Simulation summary

At the PBE level, Ti4CN3 (space group R-3m) shows a unit-cell edge length a of 3.019 angstrom and a lattice parameter c of 29.61 angstrom.
According to rev-vdW-DF2, CeTe3 (space group Cmcm) has a density of states N(E) averaged over approximately EF ± 0.2 eV of 1.846 states/eV per atom, a spin polarization near the Fermi level of 83.79 % and a highest spin magnetic moment among all atomic sites of 0.725 Bohr magnetons.
Measurements on GeTe (R3m) find an electron affinity of 4.2 eV (2e+20 carriers per cm³, from Al-Al2O3-GeTe junction, tunnelling). According to LDA, a (11-20) slab of rhombohedral GeTe (12.7 Å thin film) has an E_vac − E_CBM of 4.32 eV.
According to PBE+rVV10L, a (001) slab of scheelite-type ZrSiO4 (8.0 Å thin film) has an E_vac − E_CBM of 3.40 eV.
According to PBE, a (11-20) slab of InGaNSb (space group R3m) (7.8 Å thin film) has an E_vac − E_VBM of 4.28 eV.
According to MS2, Na2HPO4 (space group P2_1) has a calculated width of the largest electronic gap close to EF of 5.386 eV and a calculated E_LUMO − E_HOMO of 5.386 eV.
In the lab, ZnO (P63mc) shows an electron affinity of 4.42 eV (photoemission ionisation energy minus band gap). At the PBEsol level, a (100) slab of ZnO (space group P4_2/mnm) (8.3 Å thin film) shows an E_vac − E_CBM of 4.52 eV.
At the r2SCAN+D3(BJ) level, a neutral H monovacancy (site 2 of 2) in LiH2N (space group C2) (32 atoms per supercell, pure elements as reference) (remark: doubtful: it includes the strain energy of another functional's geometry) shows a ΔEf of 2.33 eV.
At the PBEsol level, a neutral Pd-on-Au antisite in PdAu (space group R-3m) (under -0.5% of biaxial strain in the (0001) plane ({111} on the underlying cubic axes), 32-atom cell, Pd-rich) shows a ΔEf of 0.03 eV.
In the lab, Zr2N2S (P63/mmc) shows an optical gap of 2.9 eV (film, nanostructure, 99 nm, ellipsometry). According to PBEsol, a neutral S monovacancy in β-Zr2N2S (calculated in a cell of 30 atoms) has a calculated width of the largest electronic gap close to EF of 0.420 eV and a calculated E_LUMO − E_HOMO of 0.000 eV.
According to PBEsol, substitutional Ge on the Sn site (next to 3 Au and 3 Cu) in AuCu3Sn4 (space group P-3m1) (Ge doping level: 25%) has a density of states N(E) averaged over approximately EF ± 0.4 eV of 0.333 states/eV per atom.
According to r2SCAN, a (100) slab of epsilon-Cu3Sn (space group Pmmn) (8.5 Å thin film) (remark: doubtful: it includes the strain energy of another functional's geometry) has a surface formation energy of 0.96 J/m^2.
At the TPSS level, substitutional B on the P site (next to 2 Mo and 4 Ta) in TaWMo2P4 (space group Pmm2) (B doping level: 25%) shows a density of states N(E) averaged over approximately EF ± 0.4 eV of 0.400 states/eV per atom.
At the PBEsol level, MgZn2O3 (space group Cm) shows an average volume per atom of 11.9 Å³ per atom.
According to MACE-MPA-0 (machine-learned potential), the (11-20) surface of Nb3W2Mo (space group P3m1) (6.8 Å film) has a surface formation energy of 2.62 J/m^2.
According to PBEsol, B2PN (space group Cm) has an estimated Vickers hardness (empirical correlation) of 33.04 GPa, a polycrystalline longitudinal elastic wave velocity vl of 12.78 km/s, a transverse acoustic velocity vT in polycrystalline form of 8.215 km/s and a Debye temperature from elastic wave velocities of 1315 K.
According to MACE-MPA-0 (machine-learned potential), the (10-10) surface of AuAg (space group R-3m) (5.9 Å film) has a surface formation energy of 0.80 J/m^2.
At the PBE level, a neutral C monovacancy in 211 MAX phase Nb2AlC (calculated in a cell of 32 atoms) shows an average outward displacement of the defect's nearest neighbors of 0.010 angstrom and a largest atomic shift in the host crystal of 0.019 angstrom.
According to PBEsol, a (110) slab of ScTaO4 (space group I4_1md) (4.8 Å thin film) has an E_vac − E_CBM of 3.64 eV.
At the PBE level, Cu substituting for Co in CoP3 (space group Im-3) (1 in 8) shows a unit-cell edge length a of 7.759 angstrom, an average distance from the dopant site to its 6 nearest neighbors of 2.337 angstrom and a per-atom volume change ΔV/V0 of 1.596 %.
When Ga2O3 (C2/m) is measured, the band gap is 4.8 eV. According to PBEsol, β-Ga2O3 has a calculated band gap of 2.27 eV.
According to r2SCAN, the (110) surface of BeAlB (space group F-43m) (8.7 Å film) has a work function φ of 4.60 eV.
According to HSE06@PBE, a (100) slab of SnGeSi4 (space group Imm2) (slab thickness 6.0 Å, H-passivated) has an E_vac − E_CBM of 3.14 eV.
At the PBE level, a neutral Zn vacancy in Au2ZnSiO4 (space group P-3m1) (32-atom cell) (remark: doubtful) shows a density of states N(E) averaged over approximately EF ± 0.4 eV of 0.661 states/eV per atom.
At the PBE level, a neutral Al-on-Ga antisite in In2GaAlO6 (space group R3) (40-atom cell, from the pure elements) shows a ΔEf of -2.82 eV.
According to PBE, Al6SbP2As3 (space group Cm) (remark: doubtful) has a conduction-band effective mass of 0.32 m₀.
According to r2SCAN+rVV10, substitutional Al on the Sn site (site 3 of 3) in CuSn3O4 (space group P4mm) (Al doping level: 16.7%) has a density of states N(E) averaged over approximately EF ± 0.4 eV of 0.093 states/eV per atom.
At the rSCAN level, a neutral In antisite on the B site (site 2 of 2) in InGaB2N4 (space group I-4) (32 atoms per supercell, pure elements as reference) (remark: doubtful: it includes the strain energy of another functional's geometry) shows a ΔEf of 5.57 eV.
At the r2SCAN+rVV10 level, a (10-10) slab of HfCr2 (space group P6_3/mmc) (4.3 Å thin film) shows a density of states N(E) averaged over approximately EF ± 0.2 eV of 1.256 states/eV per atom.
At the PBE level, the (11-20) surface of Al4PBi2Sb (space group P3m1) (6.5 Å film) shows an E_vac − E_VBM of 4.72 eV.
In experiments on CuO (C2/c), the work function is 5.34 eV (photoelectric threshold of semiconductor, surface possibly not fully clean). At the PBE+D3(BJ) level, a (101) slab of CuO (space group P4_2/mmc) (10.3 Å thin film) shows a work function φ of 5.46 eV.
At the PBE level, substitutional Mg on the Bi site (site 2 of 2) in a sheet of Bi2InSbS2Te4 (site fraction 1/4) (remark: doubtful) shows a net spin magnetisation per cell of 0.059 Bohr magnetons and a highest spin magnetic moment among all atomic sites of 0.004 Bohr magnetons.